Calculations on orthorhombic TaIr3 in Pmmn, No. 59 with HSE yield an isotropic aggregate VS of 3.113 km s⁻¹ and a θD from elastic constants of 420.3 K. Calculations on Ba2Al2O5 in P4/mmm with GGA-PBEsol (remark: doubtful: two programs disagree under PBEsol) yield a formation energy of -2.90 eV atom⁻¹. With r²SCAN, we obtain for monoclinic Sr4Al2Ge2AsP in Pm, No. 6 a 50th-percentile optical transition energy of 2.635 eV. With GGA-PBEsol, we obtain for monoclinic Ti2Pd7 in C2/m, No. 12 a formation energy of -0.32 eV atom⁻¹. Calculations on orthorhombic Sr4GaSi3 in Pmm2, No. 25 with N12 yield a formation energy of -0.35 eV atom⁻¹. With HSE, we obtain for thortveitite (scandium disilicate) (5 GPa) an average electron effective mass of 1.73 m0. Calculations on rhombohedral Ti2InC in R3m, No. 160 with r²SCAN yield a formation energy of -0.80 eV atom⁻¹. Calculations on tetragonal U2N2Te in I4/mmm, No. 139 (+1.8% shear deformation between [100] and [001]) with BEEF-vdW yield a magnetic moment per atom of 0.80 μB per atom. With PET-OMat-S (machine-learned potential), we obtain for cubic ZrIrCo4 in F-43m, No. 216 a frequency of the lowest Γ-point optical mode (negative values denote imaginary frequencies) of 105.2 cm^-1. Calculations on triclinic C7H16F3NO3S in P-1, No. 2 (0.5 GPa) with HSE06+D3 yield a V/N of 9.0 Å³/atom. Measurements on C7H16F3NO3S (P-1) at ambient pressure find a volume of 10.01 Å³/atom (173 K, diffraction). With HSE, we obtain for CoAl6Ge2 in P-62m (P-62m order with 42% unlike pairs) a density of states N(E) averaged over approximately EF ± 0.4 eV of 0.274 states/eV per atom. With LDA, we obtain for trigonal Mo3VSe3Te5 in P3m1, No. 156 (remark: doubtful: it includes the strain energy of another functional's geometry) a formation energy of -0.43 eV atom⁻¹. With MACE-MPA-0 (machine-learned potential), we obtain for orthorhombic CuSbS in Pmn21, No. 31 a formation energy of -0.11 eV atom⁻¹. With mBJ, we obtain for Pb3Zn2CdS3Se3 in Cm an average electron effective mass of 1.29 m0. Calculations on cubic HfAuZn4 in F-43m, No. 216 with HSE yield a density of states N(E) averaged over approximately EF ± 0.2 eV of 0.530 states/eV per atom. With mBEEF, we obtain for cubic PuAl3 in Pm-3m, No. 221 (+3% equibiaxial strain in (001)) a calculated energy band gap of 0.00 eV. Calculations on MgIn2SiN4 in I-42m with TASK yield a mh* (harmonic average over directions) of 1.161 m0. With GFN1-xTB (tight binding), we obtain for orthorhombic Ga5Al3P8 in Amm2, No. 38 (-1% axial strain in the [001] direction) a V/N of 22.0 Å³/atom. With HSE, we obtain for orthorhombic In5As3S3 in Pmm2, No. 25 (+3.6% equibiaxial strain in (010)) an a of 4.340 Å, a b-axis lattice constant of 12.37 Å, a c lattice constant of 6.226 Å, a mass density of 4.447 g/cc, an average nearest-neighbor distance ⟨dNN⟩ of 2.533 Å and a shortest bond length from S to its first coordination sphere of 2.394 Å. Calculations on Ag3VSSe3 in R3m with HSE yield an elastic stiffness c33 of 31.27 GPa, an elastic stiffness c44 of 11.45 GPa, a Poisson's ratio (Voigt–Reuss–Hill average) of 0.312, a speed of sound (longitudinal, polycrystalline) of 2.637 km s⁻¹, an isotropic aggregate VS of 1.379 km s⁻¹ and a θD from elastic constants of 148.3 K. Calculations on orthorhombic Pb3S2Te in Immm, No. 71 with r²SCAN yield a V/N of 29.4 Å³/atom. With HSE03, we obtain for cubic Ca6In2O in Fm-3m, No. 225 (+2% equibiaxial strain in (110)) a density of states N(E) averaged over approximately EF ± 0.2 eV of 0.917 states/eV per atom, an elastic strain energy of 5.208 meV per atom and a mean in-plane stress σ∥ (positive = tensile) of 1.456 GPa. With GGA-PBEsol, we obtain for AgTlRuF6 in F-43m (remark: doubtful: the average over energy may be far from the value at the Fermi level itself, and can even change the other way) a density of states N(E) averaged over approximately EF ± 0.2 eV of 0.796 states/eV per atom. Calculations on Zr2PdSi2 in Immm (+3% uniaxial strain along [010]) with optB88-vdW yield a density of states N(E) averaged over approximately EF ± 0.2 eV of 0.673 states/eV per atom.